Simulation summary

r²SCAN gives SrMn3Ni4O12 in Im-3 a maximum spin magnetic moment on a single atom of 3.760 μ_B. r²SCAN predicts that Cs2Rb3Fe3O6 in I-42d, #122 has a maximum spin magnetic moment on a single atom of 3.830 μ_B. r²SCAN predicts that AgCrS2 in R3m has a maximum spin magnetic moment on a single atom of 3.041 μ_B. Measurements on it find an ordered moment of 2.66 μB (for Cr, 1.5 K, neutron powder diffraction). r²SCAN gives NaNiSbO4 in Imma a maximum spin magnetic moment on a single atom of 1.670 μ_B. PBE+U gives Mn2NiVO6 in P21/m, #11 a maximum spin magnetic moment on a single atom of 4.520 μ_B. PBE gives K2MgCrF6 in I4/mmm, #139 a maximum spin magnetic moment on a single atom of 3.667 μ_B. WC predicts that a 2D slab of CrPCl (uniaxial strain of +1% in the sheet plane, transverse to the shortest primitive vector) has a maximum spin magnetic moment on a single atom of 2.352 μ_B, an energy difference ΔE with respect to the unstrained lattice of 0.559 meV per atom and a uniaxial stress as force per unit width (positive for tension) of 0.515 N/m. PBE predicts that CsMoIn2F6 in Fm-3m has a maximum spin magnetic moment on a single atom of 1.628 μ_B.